DFT results

Sc<sub>3</sub>AlN<sub>4</sub> (scandium aluminum nitride) (C2/m) | PET-OMat-S+D3(BJ) (machine-learned potential) | enthalpy of formation -1.87 eV per atom
intermetallic Ag<sub>3</sub>Cu<sub>4</sub>Al<sub>3</sub> (P3m1) | DFT-PBEsol | enthalpy of formation -0.02 eV per atom
TiMg<sub>2</sub>GeO<sub>6</sub> (R3) | SCAN (remark: doubtful: it includes the strain energy of another functional's geometry) | enthalpy of formation -2.84 eV per atom
SnReS<sub>4</sub> (tin rhenium sulfide) (P-6m2) | DFT (LDA) | enthalpy of formation -0.29 eV per atom
rock-salt tantalum monocarbide | DFT-PBE | enthalpy of formation -0.66 eV per atom [experiment: formation enthalpy = -143.6 kJ/mol (298 K)]
HfTi<sub>3</sub>Si<sub>8</sub> (hafnium titanium silicide) (C222) | SevenNet-l3i5 (machine-learned potential) | enthalpy of formation -0.57 eV per atom
Re<sub>2</sub>S<sub>3</sub>Se (P3m1) | PBE+D3(BJ) | enthalpy of formation -0.33 eV per atom
Ta2S5 (Cmmm) | DFT (LDA) (remark: doubtful: it includes the strain energy of another functional's geometry) | enthalpy of formation -0.74 eV per atom
Hf<sub>5</sub>C<sub>2</sub>N<sub>3</sub> (R-3m) | DFT (r2SCAN) | enthalpy of formation -1.73 eV per atom
Pb<sub>2</sub>Cs<sub>2</sub>Cl<sub>5</sub>Br (Cmmm) | DFT (r2SCAN) (remark: doubtful: it includes the strain energy of another functional's geometry) | enthalpy of formation -1.72 eV per atom
SrPbSn<sub>2</sub>O<sub>6</sub> (strontium lead tin oxide) (P4/mmm) | MACE-MPA-0 (machine-learned potential) | enthalpy of formation -1.92 eV per atom
In<sub>2</sub>Ag<sub>2</sub>SeS<sub>3</sub> (C2) | r2SCAN+D3(BJ)-ATM | enthalpy of formation -0.59 eV per atom
Cd<sub>4</sub>HfSnO<sub>8</sub> (cadmium hafnium tin oxide) (P2/m) | MACE-MPA-0 (machine-learned potential) | enthalpy of formation -1.84 eV per atom
3C-carborundum | WC (remark: doubtful: it includes the strain energy of another functional's geometry) | enthalpy of formation -0.26 eV per atom [experiment: formation enthalpy = -65.3 kJ/mol, or -0.338 eV/atom (β, cubic, 298 K)]
intermetallic NiCu (P-6m2) | DFT-PBEsol | enthalpy of formation 0.02 eV per atom
Al<sub>4</sub>P<sub>3</sub>Sb (R3m) | DFT-PBE (remark: doubtful: it includes the strain energy of another functional's geometry) | enthalpy of formation -0.45 eV per atom
AlGa<sub>5</sub>As<sub>3</sub>Sb<sub>3</sub> (R3) | revPBE (remark: doubtful: it includes the strain energy of another functional's geometry) | enthalpy of formation -0.22 eV per atom
intermetallic Fe<sub>6</sub>CoNi (Amm2) | SCAN (remark: doubtful: it includes the strain energy of another functional's geometry) | enthalpy of formation -0.12 eV per atom
Ge<sub>7</sub>Se<sub>6</sub>Te (C2/m) | PBEsol+SOC (remark: doubtful: it includes the strain energy of another functional's geometry) | enthalpy of formation -0.22 eV per atom
HfZrTi2Si8 (C222) | PET-OMat-S (machine-learned potential) | enthalpy of formation -0.50 eV per atom
BiMn<sub>3</sub>O<sub>6</sub> (bismuth manganese oxide) (P6<sub>3</sub>mc) | PBE+U | enthalpy of formation -1.88 eV per atom
Pt2Si (Pnma) | DFT-PBE (remark: doubtful: it includes the strain energy of another functional's geometry) | enthalpy of formation -0.56 eV per atom [experiment: Pt2Si (I4/mmm): formation enthalpy = -190 kJ/mol, or -0.64 eV/atom (298.15 K, calorimetry)]
intermetallic MnFe<sub>2</sub>Ni<sub>3</sub> (P4/mmm) | PET-OMat-S (machine-learned potential) | enthalpy of formation -0.04 eV per atom
TaNbS4 (P-6m2) | DFT-PBE (remark: doubtful: it includes the strain energy of another functional's geometry) | enthalpy of formation -1.12 eV per atom